First-principles data

HSE06+D3 run on CsZn2AlTe4 (space group Ima2) finished: cell volume per atom = 35.8 A^3/atom
DFT (r2SCAN) run on C15 lanthanum dialuminide finished: cell volume per atom = 22.4 A^3/atom
r²SCAN+U run on Ni(HCO3)2 (space group Pbca) finished: cell volume per atom = 9.7 A^3/atom
r²SCAN+rVV10 run on Ti2TaBi (space group #129) finished: cell volume per atom = 20.8 A^3/atom
hybrid DFT (HSE06) run on Cu2CdSiS4 (space group #121) finished: cell volume per atom = 19.4 A^3/atom [experiment: Cu2CdSiS4 (Pmn21): volume 19.24 Å³/atom (diffraction)]
DFT (r2SCAN) run on FeNi3Si4 (space group #146) finished: cell volume per atom = 10.9 A^3/atom
HSE06+D3 run on PbO (lead monoxide) (space group #63) finished: cell volume per atom = 21.6 A^3/atom [experiment: PbO (P4/nmm): volume 19.64 Å³/atom (diffraction)]
DFT (r2SCAN) run on Ba3O(TeO3)2 (space group P2/c) finished: cell volume per atom = 20.5 A^3/atom